Simulation summary

crystal & symmetry & case & method & remark & result & measured \\
\hline
PbTa2O6 & R3 & - & HSE06@PBE & - & theoretical band gap 4.74 eV & - \\
Pd$_5$CaSe & P4/mmm, tetragonal & - & MACE-MPA-0 (machine-learned potential) & - & volume 17.7 Å³/atom & - \\
trigonal K$_3$NaCr$_2$O$_8$ & - & biaxially strained by +2% in the (10$\bar{1}$0) plane, cell otherwise fixed & DFT-PBEsol & - & energy relative to the unstrained cell 2.353 meV/atom; mean in-plane stress, positive in tension 1.401 GPa & - \\
Sn$_2$SSe & Pmm2, orthorhombic & -1.5% strain applied along the [010] axis & PET-OMat-S (machine-learned potential) & - & volume 26.4 Å³/atom & - \\
B8 BeS & - & - & GW (G₀W₀@PBE) & - & theoretical band gap 2.21 eV & BeS (F-43m): band gap = 5.5 eV \\
Na$_2$FeO$_3$ & Cmc2$_1$, orthorhombic & biaxially strained by +1% in the (001) plane, cell otherwise fixed & LDA+U & - & magnetic moment 0.00 μB/atom & - \\
TaNb$_2$VO$_{10}$ & P4mm, tetragonal & - & SevenNet-l3i5 (machine-learned potential) & - & lowest optical phonon at the zone centre (negative if imaginary) -192.6 cm⁻¹ & - \\
Ba$_2$PbSnO$_6$ & Fm$\bar{3}$m, cubic & - & mBJ & - & theoretical band gap 0.93 eV & - \\
B$_2$NP & P3m1, trigonal & - & PET-OMat-S (machine-learned potential) & - & lowest optical phonon at the zone centre (negative if imaginary) 269.6 cm⁻¹ & - \\
SnSiO$_4$ & Pc, monoclinic & -1% biaxial strain parallel to (001) & DFT (LDA) & - & volume 15.0 Å³/atom & - \\
As$_4$Ga$_3$AlN$_8$ & P$\bar{4}$, tetragonal & - & PET-MAD-S 1.6 (machine-learned potential) & - & volume 12.4 Å³/atom & - \\
W$_2$Mo$_2$S$_7$Se & Pm, monoclinic & - & PET-OMAD-S+D3(BJ) (machine-learned potential) & - & volume 16.7 Å³/atom & - \\
Ir$_2$Ni$_2$SiGe$_3$ & Pm, monoclinic & at a pressure of 16 GPa & DFT-PBE & doubtful: the k-mesh, or the interpolation on it, may be too coarse & density of states within about 0.2 eV of the Fermi level 0.369 states/eV per atom & - \\
Ga$_5$AlN$_6$ & Cm, monoclinic & - & AM05 & doubtful: it includes the strain energy of another functional's geometry & formation energy -0.66 eV/atom & - \\
PbZnS$_2$ & Cm, monoclinic & -1.5% biaxial strain parallel to (010) & DFT (LDA) & - & electron effective mass 0.43 m_e & - \\
pyrochlore Bi$_2$Os$_2$O$_7$ & - & +0.75% biaxial strain parallel to (001) & hybrid DFT (HSE06) & - & theoretical band gap 0.00 eV & - \\
HfZrNi$_2$Si$_4$ & Pm, monoclinic & -1.5% biaxial strain parallel to (001) & DFT (LDA) & - & longest distance from Ni to its first shell of neighbours 2.596 Å; strain normal to the (001) plane 1.722 % & - \\
Nb$_2$C & Pbcn, orthorhombic & lattice parameters set to Mo$_2$C values & DFT-PBE & - & density of states within about 0.4 eV of the Fermi level 0.469 states/eV per atom & - \\
BiSbI$_6$ & - & nanosheet & DFT-PBEsol & - & ionization potential 6.22 eV & - \\
Nb$_7$Co$_6$ & R$\bar{3}$m, rhombohedral & biaxially strained by +2% in the (0001) plane, cell otherwise fixed & DFT-PBE & - & density of states within about 0.4 eV of the Fermi level 1.103 states/eV per atom & - \\
TaMoN2 & P3m1 & - & AM05 & - & density of states within about 0.2 eV of the Fermi level 0.326 states/eV per atom & - \\
Mo$_2$S$_3$Se & P2/m, monoclinic & - & DFT (LDA) & doubtful: it includes the strain energy of another functional's geometry & energy relative to the Pmm2 order -1.589 meV/atom & - \\
NbMoCSi & P3m1, trigonal & P3m1 atomic arrangement with 14% mixed pairs & rSCAN & - & density of states within about 0.4 eV of the Fermi level 0.580 states/eV per atom & - \\
Pt$_4$Pd$_3$NiSi$_8$ & Pm, monoclinic & +2% biaxial strain parallel to (001) & DFT (r2SCAN) & - & volume 14.9 Å³/atom & - \\
PbHgS$_2$ & R3m, rhombohedral & - & DFT (LDA) & - & theoretical smallest direct gap 0.849 eV & - \\
W$_2$MoO$_9$ & Cmmm, orthorhombic & - & DFT-PBE & doubtful: the gap is so narrow that the bands may be inverted & electron effective mass 0.23 m_e & - \\
wurtzite GaN & P63mc & - & GFN1-xTB (tight binding) & without LO-TO splitting & highest zone-center phonon 461 cm-1 & highest zone-centre phonon = 692 cm⁻¹ (300 K, inelastic x-ray scattering) \\
YSc$_6$InN$_8$ & Pmm2, orthorhombic & - & DFT-PBE & - & theoretical smallest direct gap 0.334 eV & - \\
SnGeO$_4$ & P2$_1$/c, monoclinic & - & DFT-PBE & - & formation energy -1.60 eV/atom & - \\
Sn$_3$Pb$_3$C$_4$Ge$_2$ & P3m1, trigonal & - & DFT (r2SCAN) & doubtful: it includes the strain energy of another functional's geometry & formation energy 0.91 eV/atom & - \\
YGaN$_2$ & P3m1, trigonal & lattice parameters set to InGaN$_2$ values & GW (G₀W₀@PBEsol) & - & theoretical band gap 1.88 eV & - \\
Ge$_3$Si & P$\bar{3}$m1, trigonal & +1.6% strain applied along the [0001] axis & PET-OMAD-S (machine-learned potential) & without LO-TO splitting & highest zone-center phonon 385 cm-1 & - \\